First-principles data

Compound & Symmetry & System & Method & Remark & Result & lab value \\
\hline
monoclinic In$_{2}$Al$_{3}$NP$_{4}$ & No. 8 & - & HSE06@PBE & - & theoretical band gap 1.38 eV & - \\
trigonal GaAlP$_{2}$ & No. 156 & -2% uniaxial strain along [11-20] & DFT-PBEsol & - & energy relative to the unstrained cell 3.431 meV/atom; uniaxial stress, positive in tension -2.729 GPa & - \\
trigonal TaNbN$_{2}$ & No. 150 & -1.5% uniaxial strain along [1-100] & DFT-PBEsol & - & volume 11.2 Å³/atom & - \\
tetragonal barium metatitanate & No. 99 & +1.5% biaxial strain in the (100) plane & DFT (LDA) & - & lowest optical phonon at the zone centre (negative if imaginary) -178.6 cm⁻¹ & - \\
La2NiTi3O10 & I-4m2 & -1.5% biaxial strain in the (110) plane & DFT-PBEsol & - & density of states within about 0.4 eV of the Fermi level 0.165 states/eV per atom; energy relative to the unstrained cell 4.970 meV/atom; mean in-plane stress, positive in tension -4.282 GPa & - \\
rhombohedral Hf$_{3}$Zr$_{2}$N$_{5}$ & No. 166 & - & DFT-PBE & - & density 11.03 g/cm³; mean distance to the nearest neighbour 2.260 Å; lattice constant a 3.222 Å; lattice constant c 39.58 Å; mean distance from the Hf site to its 6 nearest neighbours 2.256 Å & - \\
ZnAl2SiO6 & P4/mmm & - & DFT-r2SCAN & - & volume 9.5 Å³/atom & - \\
tetragonal HfWO$_{5}$ & No. 107 & on the lattice of TiWO5 & DFT-PBEsol & doubtful & hole mass (harmonic mean over directions) 1.528 m_e & - \\
InGaAl2N4 & I-4 & uniaxial strain ε = -1.2% along [100] & r²SCAN+D3(BJ)-ATM & - & static permittivity 9.4 & - \\
tetragonal Mn$_{3}$Rh$_{3}$Sn$_{2}$ & No. 99 & on the lattice of Mn3Fe3Sn2 & LDA (VWN) & - & net moment 0.85 μB/atom & - \\
tetragonal AgO$_{4}$I & No. 121 & +2.4% biaxial strain in the (001) plane & PBE+D3 & - & volume 17.1 Å³/atom & unstrained AgO4I (I41/a): volume = 14.51 Å³/atom (diffraction) \\
Ti3AlN4 & Pm-3m & - & LAK & - & density of states within about 0.2 eV of the Fermi level 0.351 states/eV per atom & - \\
hexagonal lutetium sesquioxide & - & - & optB88-vdW & - & volume 13.0 Å³/atom & Lu2O3 (I213): volume = 13.94 Å³/atom (diffraction) \\
tetragonal Sr$_{3}$Co$_{2}$O$_{5}$Cl$_{2}$ & No. 139 & - & rev-vdW-DF2 & - & lattice constant a 3.833 Å; lattice constant c 24.12 Å; density 4.982 g/cm³; mean distance to the nearest neighbour 2.244 Å & a = 3.891, c = 23.875 Å (diffraction) \\
Ga4AlP5 & R3m & +4.5% shear strain between [11-20] and [1-100] & PET-OMat-S+D3(BJ) (machine-learned potential) & - & energy relative to the unstrained cell 7.026 meV/atom; shear stress 2.434 GPa & - \\
orthorhombic HfSn$_{3}$O$_{8}$ & No. 21 & - & DFT-HSE06 & - & theoretical band gap 4.20 eV & - \\
cubic Re$_{3}$MoO$_{12}$ & No. 229 & - & PET-OMAD-S (machine-learned potential) & - & lowest optical phonon at the zone centre (negative if imaginary) 74.38 cm⁻¹ & - \\
B2 MgY & No. 221 & - & CHGNet 0.3.0 (machine-learned potential) & - & bulk modulus 47 GPa & bulk modulus = 42 GPa (Voigt average from measured stiffnesses) \\
tetragonal potassium tetrafluoroindate (KInF$_{4}$) & No. 119 & - & B3LYP & - & theoretical smallest direct gap 6.491 eV & - \\
Al2TaNbS8 & C2 & +1.5% biaxial strain in the (001) plane & DFT-PBEsol & - & energy relative to the unstrained cell 1.132 meV/atom; mean in-plane stress, positive in tension 0.589 GPa & - \\
rhombohedral NaTi$_{2}$Mn$_{6}$O$_{13}$ & No. 148 & - & PBE+U & - & energy of formation -2.39 eV/atom & - \\
KO3Br & R3m & - & DFT-PBE & without LO-TO splitting & top optical phonon 759 cm-1 & - \\
orthorhombic ferric niobate (FeNbO$_{4}$) & No. 22 & - & DFT-r2SCAN & doubtful: it includes the strain energy of another functional's geometry & energy of formation -2.35 eV/atom & - \\
orthorhombic Ti$_{4}$Ga$_{3}$Al & No. 47 & - & MACE-MPA-0 (machine-learned potential) & without LO-TO splitting & top optical phonon 303 cm-1 & - \\
trigonal Na$_{3}$LiS$_{4}$ & No. 164 & +1.2% biaxial strain in the (0001) plane & DFT-PBEsol & - & energy relative to the unstrained cell 1.260 meV/atom; mean in-plane stress, positive in tension 0.934 GPa & - \\
LaLuAl2O6 & I-42m & - & DFT-PBEsol & - & mean electron mass 0.71 m_e & - \\
α-Al2O3 & R-3c & at 10 GPa & DFT-PBEsol & - & theoretical band gap 6.50 eV & Al2O3 (α (sapphire), R-3c) at ambient pressure: band gap = 8.8 eV \\
orthorhombic PtCoB$_{2}$ & No. 31 & - & MACE-MPA-0 (machine-learned potential) & without LO-TO splitting & top optical phonon 650 cm-1 & - \\
trigonal Al$_{6}$N$_{5}$Sb & No. 156 & - & LAK & doubtful & density of states within about 0.4 eV of the Fermi level 0.090 states/eV per atom & - \\
W2SSeTe2 & P3m1 & (0001) biaxial strain, ε = -3% & r²SCAN+D3(BJ) & - & mean electron mass 0.49 m_e & - \\
monoclinic Hf$_{2}$N$_{2}$O & No. 11 & - & SCAN & doubtful: it includes the strain energy of another functional's geometry & energy of formation -2.46 eV/atom & - \\
NbPF & Cmmm & - & DFT-PBEsol & - & longest distance from Nb to its first shell of neighbours 2.162 Å & - \\